DFT results

Formula, Space group, System, Theory, Remark, Result, measured
HfZr2Se6, "P-31m, no. 162", P-31m order with 33% unlike pairs, PET-OMat-S+D3(BJ) (machine-learned potential), -, average volume per atom 24 Å³ per atom, -
ScOBr, "C2/m, no. 12", on the lattice of ScOI, DD-r2SCANH, -, calculated bandgap 6.0 eV, -
ordered Nb0.8Ta0.2C, "I4/m, no. 87", -, BEEF-vdW, -, formation energy -0.6 eV per atom, -
hexagonal GeSb4Te7, P-3m1, +1.5% shear strain between [0001] and [1-100], HSE06, -, calculated bandgap 0.5 eV, "GeSb4Te7 (amorphous): optical gap = 0.5 eV (film, optical transmission)"
MnAu3Cd, P21/m, -, HSE06, -, total magnetic moment per atom 0.9 μB per atom, -
PtNi3S6, "R3, no. 146", -, M06-SX, -, calculated bandgap 0.0 eV, -
Sr2BiSbO4BrCl, "Pm, no. 6", at 8 GPa, MGGAC, -, reciprocal of the direction-averaged inverse hole effective mass 1.229 m_0, -
Sr2Cu2HgO2Se2, I4/mmm, -, PBEsol, -, electronic density of states near the Fermi level (within about 0.2 eV) 0.054 states/eV per atom, -
HfTa2Se4, "C2/m, no. 12", -, r2SCAN, doubtful: it includes the strain energy of another functional's geometry, formation energy -1.0 eV per atom, -
Sr4CuAuAs2, "I4mm, no. 107", -, WC, doubtful, electronic density of states near the Fermi level (within about 0.4 eV) 0.275 states/eV per atom, -
LiCuAl2Se2S2, "C2, no. 5", -, PBEsol+D3, -, calculated minimum direct band gap 2.193 eV, -
ZrNiSi2, "Cmcm, no. 63", -, MACE-MPA-0 (machine-learned potential), without LO-TO splitting, ω_max(Γ) 475 1/cm, -
CaSnSb2O8, "Cmmm, no. 65", -, PBEsol, -, average volume per atom 13 Å³ per atom, -
Ba3IrO6, "C2/m, no. 12", +2.4% biaxial strain in the (010) plane, SCAN, -, maximum local spin moment 1.619 Bohr magnetons, -
W5Si3, I4/mcm, at 6 GPa, HSE06, -, average volume per atom 14 Å³ per atom, -
Ga2AlBP3Sb, "P3m1, no. 156", +0.75% biaxial strain in the (0001) plane, r2SCAN, -, electronic density of states near the Fermi level (within about 0.2 eV) 0.121 states/eV per atom; strain energy 1.001 meV atom⁻¹; average in-plane stress (σ_xx + σ_yy)/2 (tensile > 0) 1.177 GPa, -
BaTl2Se2O8, "R-3m, no. 166", +1.8% shear strain between [0001] and [11-20], HSE06, -, effective mass of electrons 0.90 m_0, -
Cd2AsN3, "Cmc21, no. 36", -, PBEsol, -, average volume per atom 14 Å³ per atom, -
ordered ScTe0.5S0.5, "P4/mmm, no. 123", -, HSE06, -, electronic density of states near the Fermi level (within about 0.2 eV) 0.477 states/eV per atom; average v_F 7.636 10⁵ m/s, -
Sc2Sb, "P4/nmm, no. 129", -, LDA, -, calculated bandgap 0.0 eV, -
Cr2TiTa2C5, "R3m, no. 160", -, SevenNet-l3i5 (machine-learned potential), -, formation energy -0.4 eV per atom, -
ordered GeSe0.75Te0.25, "R3m, no. 160", -, HSE06, -, calculated minimum direct band gap 1.365 eV, -
B3AlNP3, "Amm2, no. 38", -, PBEsol, -, polycrystalline shear modulus in the Voigt-Reuss-Hill approximation 125.1 GPa; Young's modulus E in the Hill approximation 298.6 GPa; Poisson's ratio (Voigt–Reuss–Hill average) 0.194; empirical-model Hv 18.89 GPa; v_L (polycrystal) 10.55 km s⁻¹, -
Mn2RhSe4, "C2/m, no. 12", spins 120° spiral, PBEsol, -, total magnetic moment per atom 0.0 μB per atom, -
CrBiTe2, "R-3m, no. 166", -, PBEsol, -, average volume per atom 28 Å³ per atom, -
AuIn4, I41/a, -, BEEF-vdW, -, electronic density of states near the Fermi level (within about 0.2 eV) 0.412 states/eV per atom, -
ZrTi2Pt3Si3, "P3m1, no. 156", -2% biaxial strain in the (0001) plane, HLE16, -, calculated minimum direct band gap 1.225 eV, -
MgTaCo2, "Fm-3m, no. 225", on the lattice of MgTaRu2, PBEsol+DMFT, -, maximum PM-phase persistent d-shell moment 0.466 Bohr magnetons; largest instantaneous d-shell magnetic moment 1.478 Bohr magnetons; mass enhancement m*/m 1.886, -
InMnVF6, "P312, no. 149", -, PBEsol+U, "doubtful: the run may have ended in a false, metastable or unconverged electronic or spin state", calculated bandgap 0.0 eV, -
CsBrF6, "R-3m, no. 166", -3% uniaxial strain along [0001], PBEsol, -, average volume per atom 19 Å³ per atom, unstrained CsBrF6 (R-3): volume = 17.48 Å³/atom (diffraction)
Ti2Ru2CoCuAl2, P-4m2, P-4m2 order with 67% unlike pairs, BLYP, -, electronic density of states near the Fermi level (within about 0.4 eV) 0.425 states/eV per atom, -
A15 Cr3Ir, -, at 5 GPa, LDA, -, average volume per atom 12 Å³ per atom, Cr3Ir (Pm-3n) at ambient pressure: volume = 12.85 Å³/atom (diffraction)